First-principles data

Within PBE, monoclinic ordered In0.75Ga0.25Te0.375Se0.625 in Pm, no. 6 is found to have a computed band-gap energy of 0.23 eV.
Within PBE, WC in P63mc (+2.4% biaxial strain in the (0001) plane) is found to have a computed band-gap energy of 0.00 eV. When unstrained WC (P-6m2) is measured, the band gap is 0 eV (a metal, no gap).
cubic perovskite HgCsF3 ((001) biaxial strain, ε∥ = +2%, ε⊥ = 0) was studied in HSE06+D3(BJ), where its computed band-gap energy equals 2.40 eV.
orthorhombic ScNbO4 (scandium niobium oxide) in Cmmm, no. 65 (+4.5% shear deformation between [001] and [100]) was studied in PBE, where its computed band-gap energy equals 2.10 eV. In experiments on unstrained ScNbO4 (monoclinic wolframite-type, P2/c), the band gap is 4.8 eV (powder, UV-vis diffuse reflectance).
rhombohedral Mg-Ni-Ga compound Mg2Ni3Ga in R-3m, no. 166 was studied in LDA, where its computed band-gap energy equals 0.00 eV.
Within LDA, SnGeTe2 in R-3m (remark: doubtful: the gap is so narrow that the bands may be crossed or inverted) is found to have a computed band-gap energy of 0.13 eV.
tetragonal ordered Hf0.6Zr0.4O2 in I4/mmm, no. 139 ((001) biaxial strain, ε∥ = +3%, ε⊥ = 0) was studied in SCAN, where its computed band-gap energy equals 3.55 eV.
Within r2SCAN, trigonal W2MoS6 (tungsten molybdenum sulfide) in P3m1, no. 156 is found to have a computed band-gap energy of 1.00 eV.
Within PBE+D3(BJ), GeSi3C3Sn in Cm (+3% uniaxial strain along [100]) is found to have a computed band-gap energy of 0.22 eV.
tetragonal GaSb (gallium antimonide) in P4/mmm, no. 123 (at 3 GPa) was studied in PBEsol, where its computed band-gap energy equals 0.00 eV. Experiment gives GaSb (sphalerite, F-43m) at ambient pressure a band gap of 0.72 eV.
Within PBEsol, monoclinic ordered CuInS1.5Se0.5 in C2, no. 5 ((001) biaxial strain, ε∥ = -1.5%, ε⊥ = 0) (remark: doubtful: the gap is so narrow that the bands may be crossed or inverted) is found to have a computed band-gap energy of 0.06 eV. In experiments on CuInS1.5Se0.5 (alloy, I-42d), the band gap is 1.33 eV (film, 295 K, optical transmission).
monoclinic ordered In0.5Al0.5BN2 in Pm, no. 6 ((010) in-plane biaxial strain of +3%) was studied in optB88-vdW, where its computed band-gap energy equals 0.30 eV.
Sc4AlGaN6 in C2/m was studied in r2SCAN, where its computed band-gap energy equals 1.10 eV.
trigonal ordered ScIn0.5Ga0.5O3 in P-3m1, no. 164 was studied in LDA, where its computed band-gap energy equals 2.29 eV.
monoclinic In6Se7 (indium selenide) in P21/m, no. 11 (uniaxial ε_[100] = +2%, ε⊥ = 0) was studied in PBEsol, where its computed band-gap energy equals 0.00 eV. In the lab, unstrained In6Se7 (monoclinic, In6Te7 type, P21/m) shows a band gap of 0.34 eV (indirect).
Within HSE06@PBE, rhombohedral BiAuAsI in R3m, no. 160 is found to have a computed band-gap energy of 0.51 eV.
trigonal ordered MoS1.5Te0.5 in P3m1, no. 156 ((0001) in-plane biaxial strain of -4.5%) was studied in HSE06@PBE, where its computed band-gap energy equals 0.98 eV.
monoclinic SeS2 in C2, no. 5 ((010) in-plane biaxial strain of +2%) was studied in LDA, where its computed band-gap energy equals 0.71 eV.
Within PBE, trigonal ordered Ga0.5Al0.5Sb in P3m1, no. 156 ((11-20) in-plane biaxial strain of -3%) (remark: doubtful: the gap is so narrow that the bands may be crossed or inverted) is found to have a computed band-gap energy of 0.07 eV.
rhombohedral K4AlTaCl12 (potassium aluminum tantalum chloride) in R-3m, no. 166 ((10-10) in-plane biaxial strain of +1.6%) was studied in HSE06@PBE, where its computed band-gap energy equals 2.89 eV.
Within r2SCAN+D3(BJ)-ATM, monoclinic ordered Sc0.5Al0.25In0.25N in Cm, no. 8 is found to have a computed band-gap energy of 1.71 eV.
A two-dimensional (2D) nanosheet of ordered SnCdS1.5Te0.5 (at the lattice parameters of Sn2Ge2S3Te) was studied in rev-vdW-DF2, where its computed band-gap energy equals 0.00 eV.
Within HSE06@PBE, beta-Sn3N4 in P63/m is found to have a computed band-gap energy of 1.30 eV. In the lab, Sn3N4 (Fd-3m) shows a band gap of 1.6 eV (powder, soft X-ray absorption and emission spectroscopy).
Ba2BiTaO6 in Pmm2 (+1% uniaxial strain along [001]) was studied in HSE06@PBE, where its computed band-gap energy equals 3.02 eV. Experiment gives Ba2BiTaO6 (R-3) a band gap of 3.2 eV (film, 40 nm, optical absorption).